DFT results

With PBEsol+SOC, we obtain for Mn2HfTeO8 (Cmmm) (ferromagnetic) a largest atomic spin magnetic moment of 2.874 μ_B and a maximum magnitude of the site-projected orbital moment of 0.020 μ_B. Calculations on TiAuIn2 (P4/mmm) with LDA yield an electronic DOS in a window of about ±0.2 eV centered on the Fermi energy of 0.529 states/eV per atom and an average electron speed at the Fermi level of 4.382 10⁵ m/s. With PBEsol, we obtain for Hf3TiCr2Si4 (Amm2) (+1% uniaxial strain along [100]) an average volume per atom of 15.3 Å³ per atom. With MACE-MPA-0 (machine-learned potential), we obtain for the Ba-Pt compound Ba4Pt (Pm-3m) a vL (polycrystal) of 2.549 km s⁻¹, a transverse wave speed cT in a polycrystalline solid of 1.395 km s⁻¹ and a Debye characteristic temperature from elastic data of 123.2 K. Calculations on HfTaNb4B8 (hafnium tantalum niobium boride) (C2/m) (+2.25% (001) biaxial strain) with rMS-RPBEl yield an electronic DOS in a window of about ±0.4 eV centered on the Fermi energy of 0.262 states/eV per atom. Calculations on ScCuAl4Ge2 (scandium copper aluminum germanide) (R-3m) (+1.2% shear, axes [0001] and [11-20]) with r2SCAN yield an electronic DOS in a window of about ±0.2 eV centered on the Fermi energy of 0.178 states/eV per atom, a strain energy per atom of 0.513 meV/atom and a shear stress of 0.769 GPa. With PET-OMAD-S (machine-learned potential), we obtain for ZnSnBi2 (I-42d) an elastic constant C44 of 19.62 GPa, a Poisson's ratio (Voigt–Reuss–Hill average) of 0.338, a vL (polycrystal) of 2.813 km s⁻¹, a transverse wave speed cT in a polycrystalline solid of 1.392 km s⁻¹ and a Debye characteristic temperature from elastic data of 143.6 K. Calculations on CaMn2O5 (calcium manganese oxide) (Pmmn) with M06-SX yield a computed minimum direct band gap of 2.189 eV and a largest atomic spin magnetic moment of 2.976 μ_B. Calculations on C12H10Cl2ZnN2O4 (P-1) with LDA (remark: doubtful) yield a reciprocal of the direction-averaged inverse hole effective mass of 1.416 m0. With rev-vdW-DF2, we obtain for gray As (R-3m) (pressure: 2 GPa) an average volume per atom of 21.1 Å³ per atom. Measurements on As (R-3m) at ambient pressure find a volume of 21.30 Å³/atom (4 K, diffraction). Calculations on 4H-Ge (ε_[0001] = +3%, uniaxial) with r2SCAN yield a strain energy per atom of 9.342 meV/atom and an axial stress under uniaxial loading (tensile positive) of 4.269 GPa. Calculations on VTe2 (vanadium telluride) (P-3m1) with rVV10 (remark: doubtful: the cell is unstable against strain in DFT) yield an elastic constant C44 of 16.70 GPa and a Poisson's ratio (Voigt–Reuss–Hill average) of 0.381. With LDA, we obtain for rutile GeO2 (P42/mnm) a reciprocal of the direction-averaged inverse hole effective mass of 1.276 m0. Calculations on Cs2PdCdBr6 (cesium palladium cadmium bromide) (I4/mmm) with LAK yield a R at 589 nm of 18.01 %, an index of refraction n for 589 nm light of 2.456, a k (589 nm) of 0.195, an index of refraction n for 193 nm light of 2.206 and a k (193 nm) of 0.463. Calculations on the Hf-Sn compound Hf3Sn (Pm-3m) with SevenNet-0 (machine-learned potential) yield a ΔEf of -0.29 eV/atom. Calculations on C4H10N2O4 (Pccn) (+1% biaxial strain in the (010) plane) with rVV10 yield an effective mass of electrons of 3.26 m0. Calculations on MnFeIr2Co2In2 (I222) with PBEsol yield an average volume per atom of 14.1 Å³ per atom. Calculations on MoPF6 (R-3) with MGGAC yield a reciprocal of the direction-averaged inverse hole effective mass of 2.876 m0 and a largest atomic spin magnetic moment of 2.612 μ_B. Calculations on LiAlSe2 (lithium aluminum selenide) (I-42d) (ε_[100] = -1.6%, uniaxial) with HSE06 yield a computed minimum direct band gap of 4.021 eV, a reciprocal of the direction-averaged inverse hole effective mass of 0.579 m0, a strain energy per atom of 0.691 meV/atom and an axial stress under uniaxial loading (tensile positive) of -0.574 GPa. Experiment gives unstrained LiAlSe2 (Pna21) a band gap of 3.6 eV (powder, optical band gap). With vdW-DF2, we obtain for AlGeTe3 (P-31m) (remark: doubtful: it includes the strain energy of another functional's geometry) a ΔEf of -0.16 eV/atom. Calculations on chalcopyrite CdGeAs2 (I-42d) (-3.6% (100) biaxial strain) with PET-OMat-S (machine-learned potential) yield an average volume per atom of 25.4 Å³ per atom. With PET-OMat-S (machine-learned potential), we obtain for Cd2ZnSSe2 (Cmc21) (ε_[100] = -1.2%, uniaxial) an average volume per atom of 26.2 Å³ per atom. Calculations on the Ca-Pt compound Ca8Pt (Fm-3m) with PET-OMat-S (machine-learned potential) (remark: without LO-TO splitting) yield an ω_max(Γ) of 211 cm⁻¹. Calculations on Cs3NiO2 (cesium nickel oxide) (P42/mnm) with mBEEF yield an average volume per atom of 29.3 Å³ per atom. Calculations on VNb3C2N2 (P3m1) with MACE-MPA-0 (machine-learned potential) (remark: without LO-TO splitting) yield an ω_max(Γ) of 561 cm⁻¹. With PET-OMAD-S (machine-learned potential), we obtain for the V-Mo compound V7Mo (P4/mmm) (remark: without LO-TO splitting) an ω_max(Γ) of 287 cm⁻¹. Calculations on the Y-Re-Ni compound YReNi4 (F-43m) (constrained to the YMnNi4 lattice) with r2SCAN+rVV10 yield an electronic DOS in a window of about ±0.2 eV centered on the Fermi energy of 0.786 states/eV per atom, a spin polarisation in the vicinity of the Fermi level of -67.41 % and a largest atomic spin magnetic moment of 1.970 μ_B. Calculations on HfRhP (Pnma) (-1.5% biaxial strain in the (001) plane) with r2SCAN+SOC yield an average volume per atom of 14.7 Å³ per atom. With optB88-vdW, we obtain for YGe (yttrium germanide) (P63/mmc) (relaxed from the NiAs structure type) an electronic DOS in a window of about ±0.2 eV centered on the Fermi energy of 0.913 states/eV per atom, an average electron speed at the Fermi level of 3.807 10⁵ m/s and a relative total energy (Cmcm phase taken as zero) of 281.2 meV/atom. Calculations on gamma-MoC (P-6m2) with r2SCAN yield a unit-cell edge length a of 2.914 Å, a c-axis lattice parameter of 2.821 Å, a mass per unit volume of 8.640 g/cc and an average nearest-neighbor distance ⟨dNN⟩ of 2.196 Å. When it is measured, a = 2.898, c = 2.809 Å (γ, x-ray diffraction) and the density is 8.774 g/cm³ (WC type, 298 K, theoretical, from lattice constants). With LDA, we obtain for Rb2PdO2 (rubidium palladium oxide) (Immm) a bulk elastic modulus of 70 GPa. Calculations on rhombohedral Bi (R-3m) (+1.5% [11-20] uniaxial strain, lateral dimensions fixed) with WC (remark: doubtful: the k-mesh, or the interpolation on it, may be too coarse) yield an electronic DOS in a window of about ±0.2 eV centered on the Fermi energy of 0.124 states/eV per atom.